Band gap: calculated and measured

IrSe2 (Pnma). In the lab it is 1.0 eV (optical gap, 300 K, direct, approximate). Calculations give 1.45 eV with PBE0, 0.00 eV with DFT-PBE, 0.24 eV with DFT (r2SCAN), 0.08 eV with DFT-PBEsol and 0.68 eV with hybrid DFT (HSE06).

Ba3SiO (Pnma). Measurements give 0.62 eV (orthorhombic inverse perovskite, ceramic, 300 K, diffuse reflectance). Calculations give 0.67 eV with hybrid DFT (HSE06), 0.50 eV with DFT (r2SCAN), 0.22 eV with DFT-PBEsol, 0.42 eV with r2SCAN+rVV10 and 0.37 eV with DFT-PBE.

BaGa4Se7 (Pc). Measurements give 2.73 eV, 2.91 eV (80 K) and 2.64 eV. Calculations give 3.21 eV with PBE0, 2.57 eV with hybrid DFT (HSE06), 1.49 eV with DFT-PBE, 5.14 eV with CAM-B3LYP, on the r2SCAN+rVV10 structure and 1.56 eV with DFT-PBEsol.

BiS2 (C2/m). Measurements give 1.1 eV (optical gap, at an unstated temperature, by UV-Vis-NIR spectroscopy). Calculations give 0.90 eV with DFT (LDA), 0.90 eV with DFT-PBEsol, 1.60 eV with GW (G0W0@r2SCAN), 1.13 eV with DFT-PBE and 1.30 eV with r2SCAN+rVV10.

beta-GaS. Experiment gives 2.5 eV, 2.59 eV (hexagonal, indirect), 2.53 eV (beta polytype, hexagonal, 300 K, photomodulated reflectance) and 2.62 eV (beta, hexagonal layered, single crystal, 10 K, optical transmission). Calculations give 1.74 eV with DFT-PBEsol, 2.34 eV with GW (G0W0@PBE), 1.55 eV with DFT-PBE, 1.38 eV with DFT (LDA) and 2.11 eV with DFT (r2SCAN).

In2Mo15Se19 (R-3c). Experiment gives 0 eV (rhombohedral In2Mo15Se19 type, a metal, no gap). Calculations give 0.00 eV with DFT (r2SCAN) and 0.00 eV with hybrid DFT (HSE06).

La6Ni6P17 (I-43m). In the lab it is 0 eV (a metal, no gap). Calculations give 0.00 eV with DFT (r2SCAN).

K3Ta2AsS11 (Cc). Experiment gives 2.21 eV (optical gap, powder, electronic absorption spectroscopy). Calculations give 1.75 eV with DFT-PBEsol, 2.12 eV with r2SCAN+D4, 2.82 eV with hybrid DFT (HSE06), 2.13 eV with DFT (r2SCAN) and 1.85 eV with DFT-PBE.

CeGa2 (P6/mmm). Measurements give 0 eV (AlB2 type, a metal, no gap). Calculations give 0.00 eV with DFT (LDA), 0.00 eV with hybrid DFT (HSE06), 0.00 eV with DFT-PBEsol, 0.00 eV with DFT-PBE and 0.00 eV with DFT (r2SCAN).

SrCuScS3 (Cmcm). Experiment gives 2.24 eV (powder, diffuse reflectance). Calculations give 0.88 eV with DFT-PBE, 0.85 eV with DFT (LDA), 1.89 eV with hybrid DFT (HSE06), 1.16 eV with DFT (r2SCAN) and 0.82 eV with DFT-PBEsol.

ZnS2 (Pa-3). Measurements give 2.7 eV. Calculations give 2.50 eV with hybrid DFT (HSE06), 1.81 eV with DFT (r2SCAN), 3.20 eV with PBE0, 1.30 eV with DFT-PBEsol and 1.39 eV with DFT-PBE.

delafossite CuTaN2 (R-3m). Measurements give 1.5 eV (delafossite, powder, diffuse reflectance). Calculations give 0.75 eV with DFT (r2SCAN), 0.50 eV with DFT-PBE, 0.86 eV with mBJ, 0.44 eV with DFT-PBEsol and 1.53 eV with hybrid DFT (HSE06).

CrCl3 (C2/m). In the lab it is 3.1 eV (optical gap, monoclinic layered, optical transmission). Calculations give 2.40 eV with DFT (r2SCAN), 2.50 eV with PBEsol with its own U and V, on the r2SCAN+U+rVV10 structure, 4.80 eV with PBE0, 1.60 eV with DFT-PBEsol and 3.86 eV with hybrid DFT (HSE06).

Dion–Jacobson layered perovskite CsLa2Ti2NbO10. In the lab it is 3.85 eV (optical gap, Dion-Jacobson layered perovskite, powder, direct-gap Tauc plot, slightly oxygen-deficient, UV-vis reflectance Tauc plot). Calculations give 1.69 eV with DFT-PBE.

LaRh3B2 (P6/mmm). In the lab it is 0 eV (CaCu5 type, a metal, no gap). Calculations give 0.00 eV with DFT-PBEsol, 0.00 eV with BEEF-vdW, 0.00 eV with DFT (r2SCAN), 0.00 eV with DFT (LDA) and 0.00 eV with DFT-PBE.

Bi4O3(BO3)2 (P21/c). In the lab it is 3.02 eV. Calculations give 2.84 eV with DFT (LDA), 4.00 eV with hybrid DFT (HSE06), 2.85 eV with DFT-PBEsol, 3.28 eV with DFT (r2SCAN) and 5.08 eV with r2SCAN0.